Simulation summary

MoCuF<sub>6</sub> in R-3, No. 148 by DFT-PBEsol → atomic volume 13.1 Å3/atom
cubic barium plumbate by DFT-PBEsol → atomic volume 15.7 Å3/atom [experiment: BaPbO3 (C2/m): volume 15.47 Å³/atom (diffraction)]
C26H16O2 in P21/c, at 0.5 GPa by r2SCAN+D3(BJ) → atomic volume 9.2 Å3/atom [experiment: C26H16O2 (P21/c) at ambient pressure: volume 10.26 Å³/atom (296 K, diffraction)]
In3Ag2Co2Sb3 in P3m1 by AM05 → atomic volume 20.7 Å3/atom
Al<sub>3</sub>PtFe<sub>2</sub> in P4/mmm, No. 123, -1% [100] uniaxial strain by SOGGA → atomic volume 12.2 Å3/atom
Ti4SnS10 in C2/m, +3.6% biaxial strain in the (001) plane by PET-MAD-S 1.6+D3(BJ) (machine-learned potential) → atomic volume 20.9 Å3/atom
Ga<sub>4</sub>CdSb<sub>4</sub>Se in R3m, No. 160 by N12 → atomic volume 28.6 Å3/atom
Al<sub>10</sub>MgO<sub>16</sub> in R3m, No. 160 by rigid-ion Morse (force field) → atomic volume 9.0 Å3/atom
GaMn<sub>2</sub>Ta in P4/mmm, No. 123 by DFT-r2SCAN (remark: doubtful: the run may have ended in a false, metastable or unconverged electronic or spin state) → atomic volume 13.9 Å3/atom
Ga<sub>3</sub>AlNiCe in Cmcm, No. 63 by DFT-r2SCAN → atomic volume 17.2 Å3/atom
gamma′-trinickel aluminide, +0.8% [111] uniaxial strain by PET-OMat-S (machine-learned potential) → atomic volume 11.3 Å3/atom
indium(III) antimonide, +0.8% (110) biaxial strain by DFT-HSE06 → atomic volume 35.4 Å3/atom [experiment: unstrained InSb (F-43m): volume 34.12 Å³/atom (diffraction)]
Cd<sub>7</sub>Pd<sub>3</sub> in Im-3m, No. 229 by SevenNet-l3i5 (machine-learned potential) → atomic volume 21.8 Å3/atom
Al<sub>3</sub>NiCoIrZr<sub>3</sub> in P-6, No. 174, +3.6% (0001) biaxial strain by DFT-PBEsol → atomic volume 16.2 Å3/atom
CsCrTe2 in R3m, at 1.5 GPa by DFT-PBEsol → atomic volume 29.9 Å3/atom
IrMn<sub>4</sub>Ta<sub>5</sub> in P4/mmm, No. 123, +2.4% [110] uniaxial strain by PET-OMat-S (machine-learned potential) → atomic volume 14.9 Å3/atom